Task: estimate the HSEsol result for the (101) surface of InTe [I4/mcm] (8.1 Å film).
Answer: computed band gap 0.60 eV
In experiments on bulk InTe (I4/mcm), the band gap is 0.22 eV (polycrystal, optical absorption).